First-principles data

Task: estimate the HSE06 result for rhombohedral Zr₃TeSe₂ (space group No. 155).
Answer: G_VRH 73.35 GPa, E_Hill 182.7 GPa, maximum zone-centre vibrational frequency of the computational cell 251.8 cm^-1, mixing energy relative to ZrTe and ZrSe in the P6̄m2 structure 49.50 meV/atom, VRH Poisson's ratio 0.245 and polycrystalline longitudinal sound velocity 5.449 km s⁻¹

Q: What does r2SCAN give for monoclinic NaK₂N₉ (space group No. 12)?
A: The volume is 18.1 Å³/atom.

Q: What does PBEsol give for monoclinic Ag₂BeIBr₃ (space group No. 8)?
A: The static ε_r is 6.5.

Task: estimate the MACE-MPA-0 (machine-learned potential) result for trigonal AlCu₂Si₂ (space group No. 164).
Answer: E_form 0.09 eV atom⁻¹

Task: estimate the r2SCAN result for Ca2LaTaO6 (space group C2/m).
Answer: unit cell dimension a 9.951 angstrom, lattice constant b 5.896 angstrom, lattice parameter c 5.799 angstrom, density 5.764 g/cm³, mean nearest-neighbour distance 2.102 angstrom and β angle of the conventional unit cell 122.9 degrees

Q: What does HSE06 give for tetragonal Cu₂TiGe (space group No. 123)?
A: The Debye temperature Θ_D from the average sound velocity is 382.2 K.

Q: What does r2SCAN+D3(BJ) give for hexagonal YFI₂ (space group No. 194)?
A: The softest optical mode frequency at q = 0 (negative if unstable) is 15.16 cm^-1.

Task: estimate the r2SCAN result for hexagonal TlLaSe₂ (space group No. 194).
Answer: softest optical mode frequency at q = 0 (negative if unstable) 32.16 cm^-1, lattice thermal conductivity at room temperature, averaged over x, y and z 1.150 W/(m K), lattice thermal conductivity perpendicular to the c axis at room temperature 1.355 W/(m K), lattice contribution to the c-axis thermal conductivity at room temperature 0.740 W/(m K) and average κ_L at room temperature (isotopically pure) 1.158 W/(m K)

Q: What does rev-vdW-DF2 give for In2Al2PAs3 (space group P-4m2) (+1% biaxial strain in the (110) plane)?
A: The softest optical mode frequency at q = 0 (negative if unstable) is 57.62 cm^-1.

Task: estimate the HSE06 result for HfNiSn (space group P63/mmc).
Answer: computed energy band gap 0.00 eV
Experimentally, HfNiSn (half-Heusler, F-43m) has a band gap of 0.22 eV (approximate, undoped).

Task: estimate the r2SCAN result for Au2HPS4 (space group P1).
Answer: volume 24.0 Å³/atom

Task: estimate the r2SCAN result for Heusler InCu₂Sc (space group No. 225) ((001) biaxial strain, ε = +2%).
Answer: volume 16.4 Å³/atom
When unstrained InCu2Sc (Fm-3m) is measured, the volume is 16.09 Å³/atom (diffraction).

Q: What does HSE06 give for triclinic NbZnLaCaO₆ (space group No. 1)?
A: The compression modulus is 151 GPa.

Task: estimate the r2SCAN result for tetragonal LuAsO₄ (space group No. 88) (remark: without LO-TO splitting).
Answer: highest Γ-point phonon frequency 824 cm^-1
As measured, LuAsO4 (I41/amd) has a highest zone-centre phonon of 905 cm⁻¹ (polarised Raman).

Q: What does r2SCAN+D3(BJ) give for InGa3Te3S (space group P3m1) (-2% biaxial strain in the (0001) plane) (remark: without LO-TO splitting)?
A: The highest Γ-point phonon frequency is 297 cm^-1.

Q: What does PBEsol give for rhombohedral Zn₂Pt₆Ca₃Sr (space group No. 160)?
A: The volume is 18.3 Å³/atom.